DFT-PBEsol gives TiNbN2(11-20) [P-6m2] (8.7 Å film) a DOS near EF (about ±0.2 eV) of 0.661 states/eV per atom.
Experiment gives GeSe (orthorhombic (GeS-type, Pnma)) an ionisation energy of 5.47 eV (photoemission). rev-vdW-DF2 gives a freestanding sheet of orthorhombic GeSe (3 layers) an ionization energy of 4.72 eV.
PET-OMat-S (machine-learned potential) predicts that the neutral point defect V_Hf in Hf2ZrTiO8 [P-42m] (24-atom cell, from the pure elements) has an E_f of 16.19 eV.
HSE06@PBE gives a freestanding sheet of As2Se3 [C2/m] (2 layers) an EA of 4.21 eV.
DFT-PBEsol gives MoRu(11-20) [P-6m2] (4.1 Å film) a specific surface energy of 3.00 J/m2.
DFT (LDA) predicts that ordered Zr0.5Ti0.5Si2 [Amm2] has a DOS near EF (about ±0.2 eV) of 0.228 states/eV per atom.
PBE+D3(BJ) gives a freestanding sheet of ZrSe2 [P63/mmc] (5 layers) a mean NN distance of 2.706 Å, a vertical height h between the lowest and highest atoms of 28.70 Å and a mean interlayer spacing ⟨d⟩ of 6.328 Å.
DFT-PBEsol predicts that Sn2CGe(11-20) [R3m] (7.8 Å film) has an ionization energy of 4.29 eV.
HSE06@PBE gives MgZnGe2O6 [C2/c] a calculated VBM–CBM gap of 4.15 eV.
PBE+D3(BJ) gives a freestanding sheet of BiSbSeTe2 [C2/m] (1 layer) a mean NN distance of 2.985 Å, a vertical height h between the lowest and highest atoms of 7.194 Å, a cell parameter a of 4.217 Å and a length of lattice vector b of 7.314 Å.
PBE+D3(BJ) gives a neutral Se interstitial in Al2SeS [P-6m2] (32-atom cell, from the pure elements) an E_f of -0.23 eV.
mBJ gives Sb substituting for Si in Mg2SiO4 [Fd-3m] (1 in 4) a largest local spin magnetic moment μ_spin of 0.213 μB.
HSE06@PBE predicts that ordered Cd0.5Zn0.5Te(11-20) [P3m1] (6.8 Å film) has a calculated smallest valence-to-conduction band gap at the same k-point of 2.580 eV.
DFT (LDA) predicts that a (110)-oriented film of Nb (about 9 Å thick, with Au for the outermost Nb) has a work function φ of 5.03 eV.
optB88-vdW gives the (010) surface of InSn [C2/m] (8.2 Å film) (remark: doubtful: it includes the strain energy of another functional's geometry) a specific surface energy of 0.44 J/m2.
DFT-PBE predicts that the (100) surface of SnGe3 [Pmn21] (8.4 Å film, hydrogen-capped) has an ionization energy of 4.74 eV.
PBE+D3(BJ) gives a freestanding sheet of Sn3ZnO4 [Amm2] (1 layer) an electron effective mass of 0.78 m₀.
RPBE gives the point defect In_Sn (3-fold site) in Sn2Si3C2Ge3 [Cm] (1 in 6) a DOS near EF (about ±0.4 eV) of 0.130 states/eV per atom.
DFT-PBEsol predicts that the neutral point defect V_Ir in Mo6IrPt [Pm-3] (32-atom cell) has an average outward movement of the atoms coordinating the defect site of -0.064 Å and a maximum host-atom displacement of 0.064 Å.
DFT-PBEsol gives IrCS4 [P21/c] a ΔHf of 0.05 eV per atom.
DFT-PBE gives pyrite-type PdSe2(001) (12.5 Å film) a DOS near EF (about ±0.2 eV) of 0.456 states/eV per atom.
DFT-PBEsol predicts that the (100) surface of Y2AlSi2 [Immm] (8.1 Å film) has a mean NN distance of 2.652 Å, an extent of the slab's atomic coordinates along the surface normal of 6.235 Å and a shortest interatomic distance d_min of 2.401 Å.
WC predicts that AgIn(11-20) [P-6m2] (4.9 Å film) has a calculated VBM–CBM gap of 0.00 eV.
PBE+D3(BJ) gives a freestanding sheet of 4Hb-TaSe2 [P63/mmc] (3 layers) a DOS near EF (about ±0.2 eV) of 0.584 states/eV per atom.
DFT (LDA) predicts that the point defect Se_Te in TeS3 [Im-3m] (1 in 8) has a DOS near EF (about ±0.4 eV) of 0.537 states/eV per atom.
vdW-DF-C09 predicts that Cd7Ag [Fm-3m] (remark: doubtful) has a mixing energy relative to Cd and Ag in the Fm-3m structure of -16.40 meV atom⁻¹.
PBEsol+D3 predicts that a freestanding sheet of BiSbTe3 [C2/m] (1 layer) has an electron effective mass of 0.10 m₀.
SevenNet-l3i5 (machine-learned potential) gives Ni2Cu3 [C2/m] a lowest zone-centre optic mode frequency (negative when imaginary) of 126.4 1/cm.
DFT (r2SCAN) gives ordered Cd0.5Hg0.5Se(11-20) [P3m1] (6.6 Å film) an ionization energy of 5.95 eV.
DFT-PBE predicts that body-centered cubic Ta(110) (13.9 Å film) has a DOS near EF (about ±0.2 eV) of 1.269 states/eV per atom.
revPBE+D3 gives Mg3P2(111) [Pn-3m] (6.9 Å film) (remark: doubtful: it includes the strain energy of another functional's geometry) a specific surface energy of 0.67 J/m2.
PET-MAD-S 1.6 (machine-learned potential) gives ZrBrCl(100) [P4/nmm] (7.0 Å film) a specific surface energy of 0.02 J/m2.